First-principles data

When LiNbO3 (R3c) is measured, the formation enthalpy is -1338 kJ/mol. Calculations on ferroelectric LiNbO3 (space group R3c) with r2SCANh yield a heat of formation of -2.81 eV/atom.

Calculations on Tl2BiP2S7 (space group C2/c, monoclinic) with OFR2 yield a heat of formation of -0.41 eV/atom.

With AM05, we obtain for NaH3Se2O6 (space group P21/c) an average volume per atom of 12.8 Å³ per atom.

With PBE+D3, we obtain for SrBi2Nb2O9 (space group Cmc21) a heat of formation of -2.34 eV/atom.

With SCAN, we obtain for U3Si (space group I4/mcm) a magnetic moment of 0.00 μ_B/atom.

As measured, Na2Mg(CO3)2 (R-3) has a bulk modulus of 71.1 GPa (single crystal, synchrotron single-crystal XRD in a diamond-anvil cell to 13.7 GPa). With optB86b-vdW, Reuss's bound, as under hydrostatic pressure, we obtain for eitelite Na2Mg(CO3)2 an incompressibility of 70 GPa.

Calculations on SrHI3O9 (space group P21/c, monoclinic) with r2SCAN+D3 yield a heat of formation of -0.95 eV/atom.

With HSE06 hybrid DFT, we obtain for CaZn2N2 (space group P-3m1, trigonal) a heat of formation of -0.40 eV/atom.

In experiments on NaNO2 (Imm2), the highest zone-centre phonon is 1327 cm⁻¹ (powder, Raman). With revPBE, we obtain for ferroelectric sodium nitrite (remark: without LO-TO splitting) a highest phonon wavenumber at q = 0 (without LO–TO splitting) of 1300 cm⁻¹.

Experimentally, HgCl2 (Pnma) has a band gap of 4.4 eV. With an optimally tuned hybrid with spin-orbit coupling, we obtain for HgCl2 (space group Pnma) (on the r2SCAN+rVV10 structure) a computed band gap Eg of 5.57 eV.

Experimentally, TmAu2 (I4/mmm) has a = 3.644, c = 8.896 Å (diffraction). Calculations on TmAu2 (space group I4/mmm, tetragonal) with r2SCANh yield a cell parameter a of 3.662 angstrom and a c lattice constant of 8.903 angstrom.

In experiments on Ti2Ga (P63/mmc), the formation enthalpy is -117 kJ/mol, or -0.4042 eV/atom (powder, 298 K, direct synthesis calorimetry). With HSEsol, we obtain for Ti2Ga (space group P63/mmc, hexagonal) a heat of formation of -0.48 eV/atom.

Measurements on ZrN (Fm-3m) find a shear modulus of 160 GPa, a Young's modulus of 510 GPa (fcc), a Poisson's ratio of 0.25, a C11 of 471 GPa (rock salt) and a C12 of 88 GPa (rock salt). With r2SCANh, we obtain for B1 zirconium mononitride an isotropic modulus of rigidity of 162 GPa, an E_iso of 406 GPa, an isotropic Poisson's ratio of 0.251, a stiffness matrix element C11 of 571 GPa, a stiffness matrix element C12 of 122 GPa and a stiffness matrix element C13 of 122 GPa.

With PBE+U, we obtain for zircon-type lutetium vanadate (space group I41/amd, tetragonal) (remark: the highest of several in any direction) a zone-centre longitudinal optic mode frequency of 931 cm⁻¹.

As measured, MnTe2 (Pa-3) has an ordered moment of 5 μB (pyrite, for Mn). With r2SCANh, we obtain for pyrite-type MnTe2 (space group Pa-3) a site-resolved spin magnetic moment of Mn of 4.52 μ_B.

Calculations on barium magnesium tetrafluoride (space group Cmc21, orthorhombic) with B3LYP yield a heat of formation of -4.04 eV/atom.